Pd2ZrO6 [Pca21], no spin / r2SCAN+U / average volume per atom 11 Å3/atom
LiTa6O6 [P4/mmm] / DFT (r2SCAN) / average volume per atom 12 Å3/atom
Sr2MgAlN3 [Cm] / DFT (r2SCAN) / average volume per atom 15 Å3/atom
Ru₂VO₅ [#1] / r2SCAN+U / average volume per atom 11 Å3/atom
Ta₂VN₅ [#12] / DFT (r2SCAN) / average volume per atom 12 Å3/atom
Mo₂SiO₆ [#12] / DFT (r2SCAN) / average volume per atom 9 Å3/atom
Na₄MoSe₅ [#166] / DFT (r2SCAN) / average volume per atom 23 Å3/atom
K₄MgTi₃S₈ [#166] / DFT (r2SCAN) / average volume per atom 21 Å3/atom
NaFeCuAsTe [#156] / DFT (r2SCAN) / average volume per atom 22 Å3/atom
Ac₂Pd₂O₅ [#46] / DFT (r2SCAN) / average volume per atom 15 Å3/atom
Ba2Ti5ReO14 [R-3m] / r2SCAN+U / average volume per atom 12 Å3/atom
LiCdGaTe₃ [#20] / hybrid DFT (HSE06) / average volume per atom 32 Å3/atom
In₁₈As₁₅S₄ [#146] / r2SCAN+rVV10 / average volume per atom 28 Å3/atom
MgO [P63/mmc] / r2SCAN+rVV10 / average volume per atom 9 Å3/atom; vs experimental value: MgO (Fm-3m): volume = 9.28 Å³/atom (77 K, diffraction)
FeScRuO5 [Pmc21] / r2SCAN+U / average volume per atom 11 Å3/atom
Ag₁₁Mg₁₁Fe₃AlO₃F₃₉ [#143] / DFT (r2SCAN) / average volume per atom 12 Å3/atom
Ba₃HfSe₅ [#130] / DFT (r2SCAN) / average volume per atom 32 Å3/atom
Sc3Sn4B [P2221] / DFT (r2SCAN) / average volume per atom 21 Å3/atom
tetragonal Fe2As [P4/nmm] / OFR2 / average volume per atom 13 Å3/atom; vs experimental value: volume = 13.10 Å³/atom (diffraction)
Ge₃SiTe₅ [#157] / r2SCAN+rVV10 / average volume per atom 29 Å3/atom
YRhWO6 [P212121] / DFT (r2SCAN) / average volume per atom 12 Å3/atom
LaSbTe₃ [#160] / r2SCAN+rVV10 / average volume per atom 36 Å3/atom
MgPdV₂O₆ [#1] / r2SCAN+U / average volume per atom 11 Å3/atom
Sr₂CuSbO₆ [#225] / r2SCAN+U / average volume per atom 12 Å3/atom
LuCuTe₂ [#166] / r2SCAN+rVV10 / average volume per atom 25 Å3/atom
MgW₂CoP₄ [#187] / r2SCAN+rVV10 / average volume per atom 14 Å3/atom
Ho3Mn3Fe8B4 [P6/mmm] / DFT (r2SCAN) / average volume per atom 13 Å3/atom
TiCuSi [Pnma] / DFT (r2SCAN) / average volume per atom 14 Å3/atom
ordered Mg₀.₂₅Cd₀.₅Zn₀.₂₅Te [#82] / DFT (r2SCAN) / average volume per atom 33 Å3/atom
YFeSiH [P4/nmm] / DFT (r2SCAN) / average volume per atom 14 Å3/atom
Mg2ZrO3 [I-4m2] / DFT (r2SCAN) / average volume per atom 11 Å3/atom
AuScO [P-1] / DFT (r2SCAN) / average volume per atom 15 Å3/atom